Simulation summary

[PET-OMAD-S (machine-learned potential)] MgSiO3 ilmenite, under 3 GPa pressure: bulk modulus = 211 GPa; vs lab value: MgSiO3 (ilmenite, R-3) at ambient pressure: bulk modulus = 212 GPa (Brillouin scattering)
[PBEsol+U] LaYCu2O4 in P2/m, monoclinic (remark: doubtful: the cell and its end members may not have kept one structure): enthalpy of mixing ΔH_mix from the R-3m end members LaCuO2 and YCuO2 = 16.83 meV/atom
[PBEsol] CdGeN2 in R3m: mean atomic volume = 13.5 Å³/atom
[PBE] diamond (C): effective mass of electrons = 0.42 m0; vs lab value: electron mass = 0.386 m_e (diamond, single crystal, conductivity, time-resolved cyclotron resonance)
[r2SCAN] Ta2CuAl in P4/mmm: bulk modulus = 178 GPa
[r2SCAN] cubic ScN, under biaxial strain of -3.6% in the (001) plane: mean atomic volume = 10.8 Å³/atom; vs lab value: unstrained ScN (Fm-3m): volume = 11.39 Å³/atom (diffraction)
[LDA] fcc Ti: density of electronic states g(E) within roughly 0.4 eV on either side of the Fermi level = 1.628 states/eV per atom
[PBEsol] TaWC in P3m1 (remark: without LO-TO splitting): maximum zone-center phonon frequency (no LO-TO splitting) = 682 cm-1